Cs4V2O3S4 (Pnma): calculated and measured properties

Volume: measured: 27.52 Å³/atom (diffraction) | calculated: r²SCAN+rVV10 27.25 Å³/atom